Simulation summary

Q: What does r2SCAN give for Ni3Sn2S2 (space group I213)?
A: The cell volume per atom is 16.9 Å3/atom.
In the lab, Ni3Sn2S2 (R-3m) shows a volume of 16.19 Å³/atom (diffraction).

Task: estimate the r2SCAN result for orthorhombic Al1 H2 Mo1 O4 (space group Fdd2).
Answer: theoretical density 4.80 g/cm^3, E_hull (compound itself excluded from the hull) 124 meV atom⁻¹ and cohesive energy 5.07 eV atom⁻¹

Task: estimate the evGW0 result for monoclinic Ca(HSO4)2·H2O (space group C2/c).
Answer: theoretical energy band gap 10.16 eV

Q: What does r2SCAN give for trigonal Cr2 S3 (space group P-31c)?
A: The theoretical density is 3.85 g/cm^3, the E_hull (compound itself excluded from the hull) is -54 meV atom⁻¹ and the cohesive energy is 4.21 eV atom⁻¹.
When it is measured, the density is 3.87 g/cm³ (hexagonal). When Cr2 S3 (phase not stated) is measured, the cohesive energy is 4.05 eV per atom (heats of formation).

Q: What does r2SCAN+U fit to orders, Monte Carlo give for TlPdCrF6 (space group F-43m)?
A: The Curie point from a fit to magnetic orderings is 150 K.

Task: estimate the r2SCAN result for tetragonal Be1 Fe4 P1 (space group I422).
Answer: largest atomic magnetic moment 2.50 μ_B, μ_0M 1.70 T, absolute DOS spin polarization at E_F 45 % and energy gain of the FM state over the most stable alternative spin configuration 104.6 meV per magnetic atom

Q: What does r2SCAN give for tetragonal Eu1 S4 Sn1 Sr2 (space group P4/mmm)?
A: The cell volume per atom is 26.4 Å3/atom.

Task: estimate the r2SCAN result for monoclinic Hf1 Pa1 Se4 (space group P2/m).
Answer: cell volume per atom 29.3 Å3/atom

Q: What does r2SCAN give for tetragonal Au9 Y1 (space group P4/m)?
A: The cell volume per atom is 18.4 Å3/atom.

Task: estimate the AFQMC on cohesion (against r2SCAN+rVV10) result for CsAg3O2 (space group P-3m1).
Answer: cohesive energy correction ΔE_coh from AFQMC -0.26 eV atom⁻¹

Q: What does r2SCAN give for orthorhombic Ag1 Ca2 O4 Tl1 (space group Cmmm)?
A: The heat of formation is -1.88 eV atom⁻¹.

Q: What does r2SCAN give for tetragonal Be2 Co1 Ni1 (space group P4/mmm)?
A: The heat of formation is -0.35 eV atom⁻¹.

Q: What does r2SCAN+rVV10 give for trigonal Ir1 Na1 O6 Ru1 (space group P312)?
A: The cell volume per atom is 12.4 Å3/atom.

Q: What does r2SCAN+rVV10 give for tetragonal As3 Mn2 Rb1 Zn2 (space group P4mm)?
A: The heat of formation is -0.47 eV atom⁻¹.

Task: estimate the r2SCAN result for rhombohedral C5 Ti1 W4 (space group R-3m).
Answer: shear modulus 264 GPa and Young modulus 641 GPa

Q: What does r2SCAN+rVV10 give for NiBi2 (space group C2/m)?
A: The magnetic moment per atom is 0.00 μB per atom.

Q: What does r2SCAN give for ZrCoNi4 (space group F-43m)?
A: The heat of formation is -0.28 eV atom⁻¹.

Task: estimate the r2SCAN+rVV10 result for monoclinic Cl1 H2 O2 Y1 (space group P21/m).
Answer: theoretical density 3.76 g/cm^3, E_hull (compound itself excluded from the hull) -57 meV atom⁻¹ and cohesive energy 5.03 eV atom⁻¹

Q: What does r2SCAN give for orthorhombic Cu1 Ge1 Mn1 (space group Cmcm)?
A: The shear modulus is 44 GPa and the Young modulus is 114 GPa.

Task: estimate the r2SCAN result for monoclinic Li5 Na7 O6 (space group C2).
Answer: heat of formation -1.53 eV atom⁻¹

Task: estimate the r2SCAN+D4 result for hexagonal H1 La1 O2 (space group P63mc).
Answer: theoretical energy band gap 4.33 eV

Task: estimate the r2SCAN result for sinoite (Si2ON2).
Answer: magnetic moment per atom 0.00 μB per atom

Q: What does r2SCAN give for Ca3LaSbTe3 (space group P4/nmm)?
A: The heat of formation is -1.81 eV atom⁻¹.

Q: What does r2SCAN+rVV10 give for Y3Cu2Ge2O4 (space group I4/mmm)?
A: The cell volume per atom is 15.2 Å3/atom.